r2SCAN predicts that lanthanum yttrium oxide (LaYO3) [No. 156] (-1.5% (0001) biaxial strain) has an average volume per atom of 15 Å³/atom. PBEsol predicts that RbBrF2 [No. 166] (-2.25% (0001) biaxial strain) has an average volume per atom of 26 Å³/atom. rSCAN gives GaAl3N3Sb [Amm2] a density of states within about 0.2 eV of the Fermi energy of 0.137 states/eV per atom. In experiments on RuAl (Pm-3m), the Poisson's ratio is 0.28 (polycrystal, experimental column of Table 8). r2SCAN gives B2 ruthenium aluminide a νH of 0.275, an aggregate compressional wave velocity VP of 6.891 km/s, a polycrystalline transverse sound velocity of 3.842 km/s and a Debye temperature derived from elastic moduli of 537.9 K. LDA gives Ca2SnPb3Te6 [C2] an average volume per atom of 31 Å³/atom. r²SCAN+D3(BJ)+SOC gives WPtCu [No. 129] (+1% (110) biaxial strain) an average volume per atom of 14 Å³/atom. HSE06 predicts that Ga2AlP2As [No. 164] has a bulk modulus K of 98 GPa. r2SCAN predicts that SrCa2LaRh [No. 123] has a ρ of 3.671 g/cm^3, an average nearest-neighbour interatomic distance of 3.056 Å, a length of lattice vector a of 5.824 Å, a c of 5.463 Å and an average of the 6 shortest interatomic distances from the Rh site of 2.852 Å. r2SCAN predicts that In4SnO8 [C2/m] (-0.8% uniaxial strain along [001]) has a computed band gap Eg of 1.7 eV. SevenNet-0+D3(BJ) (machine-learned potential) predicts that BiSb3STe5 [No. 6] (+1.2% [001] uniaxial strain) has a lowest q = 0 optical phonon frequency ν_opt (minus sign if imaginary) of 31.38 cm^-1. Measurements on unstrained ZnTe (zinc blende, F-43m) find a highest zone-centre phonon of 177 cm⁻¹ (single crystal, 300 K, off-resonance Raman). SevenNet-0+D3(BJ) (machine-learned potential) predicts that zinc telluride (ZnTe) [No. 181] (-2.4% (11-20) biaxial strain) (remark: without LO-TO splitting) has a top zone-centre optical mode of 193 cm^-1. PBE0 gives NaIn2I3 [No. 71] a computed Eg^dir of 3.102 eV. LDA predicts that CdPb4S5 [No. 71] has an average volume per atom of 24 Å³/atom. r²SCAN0+SOC gives Ba4SeS2Te [No. 47] (uniaxial ε_[001] = +1.5%, ε⊥ = 0) a computed Eg^dir of 3.365 eV. PET-OMat-S (machine-learned potential) gives MnAlSi [No. 139] (remark: without LO-TO splitting) a top zone-centre optical mode of 441 cm^-1. HISS predicts that RuSn2 [No. 140] (-1% (110) biaxial strain) has a density of states within about 0.2 eV of the Fermi energy of 0.421 states/eV per atom, an E(ε) − E(0) of 3.602 meV per atom and a half-trace of the in-plane stress tensor (compression negative) of -3.014 GPa.